Formula & Symmetry & Theory & Volume [A^3/atom] & expt. \\
\hline
Zn$_{6}$Au$_{6}$Sc & Immm & DFT (r2SCAN) & 16.3 & - \\
W$_{2}$AlRbO$_{8}$ & P-3m1 & DFT (r2SCAN) & 16.8 & - \\
Ni$_{4}$La$_{2}$GeP$_{3}$ & P4mm & DFT (r2SCAN) & 15.9 & - \\
CaMg2Pd & Cmcm & DFT (r2SCAN) & 23.1 & - \\
HgAgCa$_{2}$F$_{8}$ & P-1 & DFT (r2SCAN) & 13.8 & - \\
C$_{9}$H$_{5}$Cl$_{3}$N$_{2}$O & P2$_{1}$/c & r2SCAN+rVV10 & 12.4 & - \\
Tl$_{2}$IrNaH$_{6}$ & P-3m1 & DFT (r2SCAN) & 14.6 & - \\
GaTi$_{3}$N & P4/mbm & DFT (r2SCAN) & 13.7 & - \\
RhRuTaSc & F-43m & DFT (r2SCAN) & 16.0 & - \\
Sc$_{3}$Ge & P4$_{2}$/n & DFT (r2SCAN) & 21.9 & - \\
W$_{2}$Ba$_{4}$LiN$_{7}$ & P2/c & DFT (r2SCAN) & 18.6 & volume = 18.39 Å³/atom (diffraction) \\
Al$_{2}$Ga$_{2}$YLa & P-3m1 & DFT (r2SCAN) & 23.0 & - \\
RuIrPd2 & R3m & DFT (r2SCAN) & 14.4 & - \\
V$_{3}$Ti$_{3}$N & Fd-3m & DFT (r2SCAN) & 13.3 & - \\
SnPt$_{2}$Mg$_{8}$ & C2/m & DFT (r2SCAN) & 20.0 & - \\
Pb & Im-3m & DFT (r2SCAN) & 31.0 & Pb (Fm-3m): volume = 30.32 Å³/atom (diffraction) \\